Cs$_2$O, 2D slab / HSE06 / calculated lowest direct bandgap 1.977 eV
1T-HfS$_2$ [No. 164] / vdW-DF-C09 / K$_0$ 46 GPa [experiment: bulk modulus = 31.9 GPa]
TiSiC$_2$ [No. 156], +1.5% uniaxial strain along [1-100] / PET-OMAD-S (machine-learned potential) / strain energy 2.140 meV per atom / applied uniaxial stress (σ > 0 for tension) 3.910 GPa
WVS3Te [Pmn21] / LDA (remark: doubtful) / electronic density of states near the Fermi level (within about 0.4 eV) 0.490 states/eV per atom
HfTiO$_4$ [No. 113] / r²SCAN / formation energy from the elements -3.52 eV/atom [experiment: HfTiO4 (orthorhombic alpha-PbO2 type, disordered, Pbcn): formation enthalpy = -2034 kJ/mol (powder, 298 K, oxide-melt solution calorimetry with tabulated oxide enthalpies)]
Co$_3$ISn$_2$N [No. 160] / PBEsol / magnetic moment per atom 0.14 μB/atom
Sr3Ni8Pb3 [Pnnm] / PBE / largest single-site spin moment (m$_{max}$) 0.000 μB
WCr$_3$O$_8$ [No. 6], -0.5% biaxial strain in the (001) plane / PBE / V/N 11.2 Å3/atom
ScHF2 [P4/mmm] / PBEsol / V/N 15.6 Å3/atom
GaAlP$_2$ [No. 156], on the lattice of GaAlAs2 / PET-MAD-S 1.6 (machine-learned potential) (remark: without LO-TO splitting) / highest optical phonon frequency at Γ 379 1/cm
SnO$_2$ [No. 15] / PBE / V/N 16.8 Å3/atom [experiment: SnO2 (P42/mnm): volume = 11.91 Å³/atom (diffraction)]
TiMn4Al8 [I4/mmm], +6.75% shear strain between [110] and [001] / PBE / avg. NN distance r$_{NN}$ 2.506 Å / min. Mn–1NN distance 2.440 Å / longest Mn–X distance (X = first-shell neighbor) 2.636 Å
Sc2In2Al3N7 [R3m], -2% biaxial strain in the (0001) plane / PBEsol / direction-averaged hole mass m$_h$ (harmonic mean) 0.610 m_e / strain energy 14.29 meV per atom / mean in-plane normal stress in the tension-positive convention -11.20 GPa
Cu2GaInSe4 [I-4], +2.4% biaxial strain in the (001) plane, other dimensions held / PBEsol (remark: doubtful) / strain energy 11.04 meV per atom
GeSi$_2$ [No. 156] / HSE06 / calculated lowest direct bandgap 1.946 eV
YScV2O6 [P-3m1], no spin / PBEsol / electronic density of states near the Fermi level (within about 0.2 eV) 0.903 states/eV per atom
CdZn$_3$Se$_2$Te$_2$ [No. 6], at 1 GPa / LDA / V/N 25.2 Å3/atom
In2TeSe, sheet, +2% uniaxial strain in its plane, at right angles to a shortest lattice vector, other dimensions held / PBEsol / calculated lowest direct bandgap 1.089 eV
FeGaO$_2$Br$_2$, 2D slab, on the lattice of FeGaO2Cl2 / PBEsol / magnetic moment per atom 0.00 μB/atom
tetragonal PbTiO$_3$, at 4 GPa / PBE0 / calculated band gap E$_g$ 3.51 eV
Eu$_3$Fe$_2$Sn$_3$ [No. 63] / PBE+U / magnetic moment per atom 1.98 μB/atom
KScSTe [No. 160], +0.75% uniaxial strain along [11-20] / MACE-MPA-0+D3(BJ) (machine-learned potential) / V/N 26.6 Å3/atom
ZnSiN2 [P3m1] / PET-MAD-S 1.6 (machine-learned potential) / shear modulus (VRH average) 104.0 GPa / E$_{Hill}$ 262.6 GPa / elastic stiffness c11 334.8 GPa / elastic stiffness c12 122.5 GPa / elastic stiffness c13 85.20 GPa / elastic stiffness c33 403.2 GPa
Ca$_2$ZrTiO$_6$ [No. 160] / PBEsol / V/N 12.7 Å3/atom
Ag$_5$NiSn$_2$ [No. 25] / RPBE / electronic density of states near the Fermi level (within about 0.2 eV) 0.391 states/eV per atom
CoNiAl$_2$ [No. 123] / r²SCAN / electronic density of states near the Fermi level (within about 0.2 eV) 0.509 states/eV per atom / Fermi velocity averaged over the Fermi surface 4.049 10⁵ m/s
SrPbTi2O6 [P4/mmm] / PBEsol / calculated band gap E$_g$ 1.92 eV [experiment: Pb0.5Sr0.5TiO3 (alloy): optical gap = 3.55 eV (film)]
GeSb$_2$SeTe$_3$, 2D slab, +2% biaxial strain in its plane / PBE+D2 (remark: doubtful) / EA 4.14 eV
Pd$_2$Cu$_3$ [No. 123] / PET-OMat-S (machine-learned potential) / formation energy from the elements -0.11 eV/atom
Ti$_2$CrN$_3$ [No. 164] / WC / electronic density of states near the Fermi level (within about 0.2 eV) 0.472 states/eV per atom / spin polarization ratio near the Fermi energy 12.64 % / largest single-site spin moment (m$_{max}$) 1.936 μB
cubic SrTiO3 [Pm-3m], +3% uniaxial strain along [001] / PBEsol / V/N 11.9 Å3/atom [experiment: unstrained SrTiO3 (Pm-3m): volume = 11.91 Å³/atom (diffraction)]
Sn$_2$SeTe [No. 166], at 6 GPa / PET-OMat-S (machine-learned potential) / V/N 27.1 Å3/atom